In the lab, GeSe (Pnma) shows an electron affinity of 4.27 eV (ionisation energy less the band gap). A sheet of α-GeSe (Pnma) (2 layers) was studied in DFT (LDA), where its CBM depth below vacuum equals 3.78 eV.

Within DFT-PBEsol, the (0001) surface of ilmenite-type LiNbO3 (R-3) (4.7 Å film) is found to have an E_vac − E_VBM of 6.65 eV.